Calculated properties

Calculations on Cr2As (Fm-3m, cubic) with GGA-PBEsol (remark: not the ground state) yield a cell volume per atom of 15 Å3/atom. In experiments on Cr2As (P4/nmm), the volume is 13.64 Å³/atom (diffraction). Calculations on ordered CaRhSi0.5Ge0.5N (P21/m, monoclinic) (2/2 superlattice) with HSE yield a cell volume per atom of 16 Å3/atom.